First-principles data

| formula | symmetry | case | theory | remark | result | experiment |
|---|---|---|---|---|---|---|
| ordered BaHf0.5Zr0.5O3 | P4/mmm | Cl on the O site (Cl_O) (next to 2 Zr), 1/18 substitution | DFT-PBEsol | - | cell parameter along the c axis 8.352 Å; average distance from the dopant site to its 2 nearest neighbors 2.472 Å; atomic volume change ΔΩ/Ω_0 3.490 % | - |
| ordered W0.5Mo0.5STe | P3m1 | Bi on the W site (Bi_W), 1/4 substitution | rev-vdW-DF2 | doubtful | cell parameter along the c axis 13.30 Å | - |
| ordered PbZr0.5Ti0.5O3 | Pmm2 | N on the O site (N_O) (next to 2 Zr), dopant: N, 16.7% | DFT-PBE | doubtful | cell parameter along the c axis 4.360 Å; atomic volume change ΔΩ/Ω_0 0.460 % | - |
| GeBi2Sb2Te7 | P3m1 | Pb substituting for Sb (site 2 of 2), 16.7% Pb | rev-vdW-DF2 | doubtful | cell parameter along the c axis 23.83 Å | - |
| alpha-quartz silicon(IV) oxide | - | B on the Si site (B_Si), dopant: B, 16.7% | DFT-PBEsol | - | cell parameter along the c axis 5.321 Å; average distance from the dopant site to its 4 nearest neighbors 1.460 Å; atomic volume change ΔΩ/Ω_0 -6.393 % | - |
| GeHf3Si2N8 | Pm | - | DFT-PBEsol | doubtful | cell parameter along the c axis 8.262 Å | - |
| LiNaGeTeO6 | R3 | - | DFT-PBEsol | doubtful | cell parameter along the c axis 15.84 Å; average bond length from Li to its 6 closest atoms 2.456 Å | - |
| K2NiF4-type barium orthoplumbate | - | Cl on the O site (Cl_O) (next to 2 Pb), dopant: Cl, 25% | DFT-PBEsol | - | cell parameter along the c axis 13.78 Å; average distance from the dopant site to its 2 nearest neighbors 2.592 Å; atomic volume change ΔΩ/Ω_0 28.31 % | - |
| CuCa2O2Br2 | I4/mmm | - | PBE+D3(BJ) | doubtful | cell parameter along the c axis 16.82 Å; average layer spacing d_avg 8.410 Å | a = 3.875, c = 17.264 Å (K2NiF4 type, X-ray diffraction) |
| rhombohedral cadmium metastannate | - | - | DFT-PBE | doubtful | cell parameter along the c axis 15.28 Å | a = 5.453, c = 14.96 Å |
| SnZrPb2O6 | P4mm | - | DFT-PBEsol | doubtful | cell parameter along the c axis 8.293 Å | - |
| Ti2ZrPb3O9 | Pmm2 | - | DFT-PBE | doubtful | cell parameter along the c axis 4.661 Å | - |